With PBE, we obtain for rock-salt LaTe (space group Fm-3m) (remark: without LO-TO splitting) a highest phonon wavenumber at q = 0 (without LO–TO splitting) of 146 1/cm.
Calculations on zinc-blende GaN with PBE+D3(BJ)+SOC (remark: without LO-TO splitting) yield a highest phonon wavenumber at q = 0 (without LO–TO splitting) of 540 1/cm. As measured, GaN (F-43m) has a highest zone-centre phonon of 552 cm⁻¹.
With PET-OMAD-S (machine-learned potential), we obtain for Ga<sub>6</sub>AlSb<sub>2</sub>As<sub>5</sub> (space group Cm) (remark: without LO-TO splitting) a highest phonon wavenumber at q = 0 (without LO–TO splitting) of 346 1/cm.
With PBEsol, we obtain for ordered W<sub>0.5</sub>Mo<sub>0.5</sub>O<sub>3</sub> (space group Cmm2) (remark: without LO-TO splitting) a highest phonon wavenumber at q = 0 (without LO–TO splitting) of 1022 1/cm.
With PBE+D3, we obtain for B1 NaI (-1.5% uniaxial strain along [111]) (remark: without LO-TO splitting) a highest phonon wavenumber at q = 0 (without LO–TO splitting) of 127 1/cm. In experiments on NaI (Fm-3m), the highest zone-centre phonon is 115 cm⁻¹ (film, far-infrared transmission).
With EAM (force field), we obtain for WMo<sub>2</sub> (space group P-3m1) (+3.6% biaxial strain in the (0001) plane, other dimensions held) (remark: without LO-TO splitting) a highest phonon wavenumber at q = 0 (without LO–TO splitting) of 220 1/cm.
With PET-OMat-S (machine-learned potential), we obtain for omega-phase Hf (remark: without LO-TO splitting) a highest phonon wavenumber at q = 0 (without LO–TO splitting) of 105 1/cm.
Calculations on a two-dimensional (2D) nanosheet of MoTe<sub>2</sub> with SevenNet-0+D3(BJ) (machine-learned potential) (remark: without LO-TO splitting) yield a highest phonon wavenumber at q = 0 (without LO–TO splitting) of 250 1/cm.
With PET-OMAD-S (machine-learned potential), we obtain for HfVMoC<sub>2</sub> (space group R3m) (remark: without LO-TO splitting) a highest phonon wavenumber at q = 0 (without LO–TO splitting) of 676 1/cm.
With PBE, we obtain for Sr3Hg (space group Fm-3m) (on the lattice of Sr3In) (remark: without LO-TO splitting) a highest phonon wavenumber at q = 0 (without LO–TO splitting) of 110 1/cm.
Calculations on RuCoPtSi<sub>6</sub> (space group I4mm) with MACE-MPA-0 (machine-learned potential) (remark: without LO-TO splitting) yield a highest phonon wavenumber at q = 0 (without LO–TO splitting) of 341 1/cm.
Calculations on PbBrI (space group P3m1) (+1.6% biaxial strain in the (0001) plane) with rev-vdW-DF2 (remark: without LO-TO splitting) yield a highest phonon wavenumber at q = 0 (without LO–TO splitting) of 111 1/cm.